With DFT-r2SCAN, we obtain for Mg2Al3B10 (P6/mmm) a cell volume per atom of 8.8 Å3/atom.
Calculations on AlB2-type vanadium diboride (P6/mmm) with DFT-r2SCAN yield a hyperbolic bandwidth of 0.00 eV, a C* value in CIELAB colour space of 8, a lightness in CIE L*a*b* colour space of 75, an a* of 8, a colour coordinate b* of 0.6 and a lowest plasma energy ħω_p over all polarisations of 5.80 eV.
With DFT-r2SCAN, we obtain for La2Pt3P (Fmmm) a heat of formation of -1.33 eV atom⁻¹.
Calculations on Ba3Er4O9 (R32) with r²SCANh yield a cell volume per atom of 16.5 Å3/atom. When Ba3Er4O9 (R3) is measured, the volume is 16.76 Å³/atom (diffraction).
Calculations on the (010) surface of Tb2Co2In (Cmmm) with DFT-r2SCAN yield a surface energy σ of 1.12 J m⁻².
With DFT-r2SCAN, we obtain for the (110) surface of L12 FePd3 a surface energy σ of 1.86 J m⁻².
With the Boltzmann equation for a metal (on r²SCAN's electron-phonon coupling, with PBEsol's spin-orbit correction), we obtain for Zr5ZnSb3 (P6_3/mcm) an electron mean free path λ at 300 K (r2SCAN, with any SOC correction) of 6.2 nm, a r2SCAN electron-phonon resistivity at 300 K, SOC-corrected where applicable of 52.24 μΩ cm, a r2SCAN resistivity of a square wire of width 8 nm at 300 K, including any spin-orbit correction of 60.2 μΩ cm, a τ_Drude(300 K) of 16.28 fs, a resistivity anisotropy ρ_max/ρ_min (r2SCAN, with any spin-orbit correction) of 1.47 and a r2SCAN electron-phonon resistivity at 300 K in the lowest-resistivity direction, including any SOC correction of 41.04 μΩ cm.
With DFT-r2SCAN, we obtain for CaAl5 (P6/mmm) a total magnetic moment per atom of 0.00 μ_B/atom.
Calculations on Hf2Zr3N4 (C2/m) with phonons alone in r²SCAN, at 300 K yield an electron MFP at 300 K from r²SCAN of 3.6 nm.
Calculations on ZnInPS (R3m) with DFT-r2SCAN yield a largest principal value of the r2SCAN BTE lattice thermal conductivity tensor at 300 K of 15.18 W m-1 K-1 and an increase in κL from natural abundance to isotopically pure at 300 K in r2SCAN of 1.52 %.
Calculations on Mg3GeO5 (P6_3mc) with DFT-r2SCAN yield a heat of formation of -2.49 eV atom⁻¹.
With linear response in r²SCAN, we obtain for HfNb5C4 (C2/m) an electron-phonon mass enhancement parameter λ of 0.37.
Calculations on rhodium diarsenide (P2_1/c) (temperature: 300) with DFT-HSE06 yield a κL along the highest-κL direction (BTE, HSE06, 300 K) of 35.88 W m-1 K-1, a mean phonon thermal conductivity κph at 300 K for isotopically pure material (Boltzmann transport, HSE06) of 33.35 W m-1 K-1, a four-phonon scattering fraction for heat-carrying phonons at 300 K (BTE, HSE06) of 4.0 %, a MFP below which phonons contribute 50% of κ_lat at 300 K (HSE06, BTE) of 103.6 nm, a lattice thermal conductivity κa at 300 K (Boltzmann transport, HSE06 hybrid functional) of 31.90 W m-1 K-1 and a lattice thermal conductivity κb at 300 K from HSE06 BTE calculations of 35.88 W m-1 K-1.
With DFT-r2SCAN, we obtain for VCo (Pm-3m) a calculated energy band gap of 0.00 eV.
Calculations on Ta3B2 (P4/mbm) with r²SCAN+rVV10, for the best-conducting or the mean polarisation (remark: above a zero of ε1 at 1.49 eV that is too damped to count) yield a lowest plasmon energy ħω_p (highest-conductivity or averaged polarization) of 23.31 eV.
With DFT-r2SCAN, we obtain for Ti6Al2C (Fm-3m) (remark: the magnetic order is undecided) a maximum on-site magnetic moment of 0.21 μB, a saturation magnetic polarisation Js of 0.20 T, a spin polarization ratio at the Fermi energy (absolute value) of 63 % and a FM stabilisation energy against the most favourable competing order of 4 meV per magnetic atom.
Calculations on SrCa3SiN4 (I4_1/a) with DFT-HSE06 yield a total magnetic moment per atom of 0.00 μ_B/atom.
Calculations on Co8Pt3 (C2/m) with r²SCAN+rVV10 yield a maximum on-site magnetic moment of 2.08 μB, a saturation magnetic polarisation Js of 1.44 T, a spin polarization ratio at the Fermi energy (absolute value) of 71 % and a FM stabilisation energy against the most favourable competing order of 66 meV per magnetic atom.
With DFT-r2SCAN, we obtain for Gd2Ni2Pb (Cmmm) a total magnetic moment per atom of 0.00 μ_B/atom.
With r²SCAN+rVV10, we obtain for PbSn3Se4 (Pm) a cell volume per atom of 27.6 Å3/atom.
Calculations on the (11-20) surface of Fe6Si2B (P-62m) with DFT-r2SCAN yield a surface energy σ of 2.37 J m⁻².
With DFT-r2SCAN, we obtain for Pd3Ag (Cmmm) a bulk modulus B0 of 160 GPa.
Calculations on ScTaGe (P4/nmm) with r²SCAN+rVV10 yield a heat of formation of -0.68 eV atom⁻¹.
With MPB, on r²SCAN with the gap of HSE06, we obtain for InGaN2 (Pmc2_1) a minimum center-to-center spacing of two waveguides at a wavelength of 1550 nm of 1668 nm.